Calculated properties

Within r²SCAN, a Bi8Ag7NaK8Cl40(100) slab in C2 is found to have an E_surf of 0.18 J/m².

Within r²SCAN, SrPd3In2 in P6/mmm is found to have a calculated band gap Eg of 0.00 eV.

Within PBEsol, Ti3ZnN2 in P63/mmc is found to have a volume of 11.6 Å3/atom.

Ag2BaGe2 in I4/mmm was studied in LDA, where its bulk elastic modulus equals 77 GPa.

SrZnO2 in Pnma was studied in r2SCAN, without spin-orbit coupling, over all directions, where its CBM effective mass equals 0.35 m_e.

Within r2SCAN+D4, BiTbTe3 in R3m is found to have a volume of 35.0 Å3/atom.

ZrV2Ga4 in I4/mmm was studied in r2SCAN+rVV10, where its modulus of rigidity (G) equals 98 GPa and its E-modulus equals 235 GPa.

NpBa6O8 in Fm-3m was studied in HSE06, where its calculated band gap Eg equals 2.54 eV.

Within r²SCAN, Be4Te3Se in P-4m2 is found to have a total magnetic moment per atom of 0.00 μ_B/atom.

Within r2SCAN+D4, ScTe2S in Cmcm is found to have a volume of 25.4 Å3/atom.

Ag2Ta3N in P4132 was studied in r²SCAN, where its ΔHf equals -0.28 eV atom⁻¹.

Within HSE06, GaMg2CuSe4 in I-4 is found to have a calculated band gap Eg of 2.21 eV.

Within r²SCAN, an AlFe3Sc2(10-10) slab in P63/mmc is found to have an E_surf of 1.87 J/m².

Within r²SCAN, Y4O4S3 in Amm2 is found to have a calculated density of 4.61 g/cm^3, a signed distance to the hull of all other phases (positive above) of 27 meV/atom and a cohesive energy Ec of 6.51 eV atom⁻¹.

Ni4DyCaP4 in P4/mmm was studied in r²SCAN, where its volume equals 13.9 Å3/atom.

In15Sc16SbS48 in P1 was studied in HSE06+D3, where its total magnetic moment per atom equals 0.00 μ_B/atom.

V7MnCa12O32 in P1 was studied in r²SCAN, where its volume equals 12.6 Å3/atom.

Hf3LiN4 in I4/mmm was studied in r²SCAN, where its total magnetic moment per atom equals 0.00 μ_B/atom.

a Bi3GeSe6(021) slab in Cmc21 was studied in r2SCAN+rVV10, where its E_surf equals 0.31 J/m².

In the lab, Rh (fcc, Fm-3m) shows a work function of 4.8 eV (photoelectric). Within r2SCAN+rVV10, a rhodium(331) slab in Fm-3m is found to have a workfunction of 4.76 eV.

Within r²SCAN, Fe6GaAl in Cmmm is found to have a maximum local moment m_max of 2.59 μ_B, a μ_0M_s of 1.75 T, an abs(P(EF)) of 49 % and a magnetic energy difference ΔE = E_other − EFM (lowest-energy other order) of 44 meV per magnetic atom.

Within r2SCAN+rVV10, a neutral Te vacancy in In4SnTe7 in Pmn21 (Te-rich) is found to have a defect formation energy of 1.06 eV.

Ga7InSb8 in F-43m was studied in the study of doping limits (r2SCAN+rVV10, against HSE06's band edges), where its n-type dopability limit below the conduction-band minimum (CBM) equals -0.33 eV and its p-type Fermi level limit above Ev equals -0.71 eV.

Within HSE06, VMgCuO4 in Cmcm is found to have a calculated band gap Eg of 2.82 eV.

Within r2SCAN+U, NbCu2YSr2O8 in P4/mmm is found to have a bulk elastic modulus of 151 GPa.

Measurements on Na2GeS3 (P21/c) find a density of 2.51 g/cm³ (monoclinic). Na2GeS3 in P21/c was studied in HSE06, where its calculated minimum direct energy gap equals 3.66 eV, its calculated Eg (with SOC) equals 3.65 eV, its calculated density equals 2.48 g/cm^3 and its signed distance to the hull of all other phases (positive above) equals -11 meV/atom.

HfCs2O3 in Cmcm was studied in r²SCAN, where its calculated density equals 6.33 g/cm^3, its signed distance to the hull of all other phases (positive above) equals -74 meV/atom and its cohesive energy Ec equals 5.41 eV atom⁻¹.

Experimentally, WAl6Sr4O16 (I-43m) has a volume of 15.48 Å³/atom (diffraction). Within r²SCAN, aluminate sodalite WAl6Sr4O16 in I-43m is found to have a volume of 16.0 Å3/atom.

Within r²SCAN, GaIrMg2 in P63/mmc is found to have a calculated band gap Eg of 0.00 eV.

Within r²SCAN, a neutral N vacancy defect in Ti2GeN in P63/mmc (N-rich conditions) is found to have a defect formation energy of 4.15 eV.

Interstitial H in TbTi2Ga4 in I4/mmm was studied in r²SCAN (remark: 4f moments left out), where its Eb of one added H atom equals 0.15 eV, its partial atomic volume of a single added H atom equals 0.1 Å³ and its change in total magnetic moment of the cell on adding one H atom equals 10.10 μ_B.

Within r²SCAN, a TaIrO4(101) slab in I41md (remark: may be polar) is found to have an E_surf of 1.80 J/m².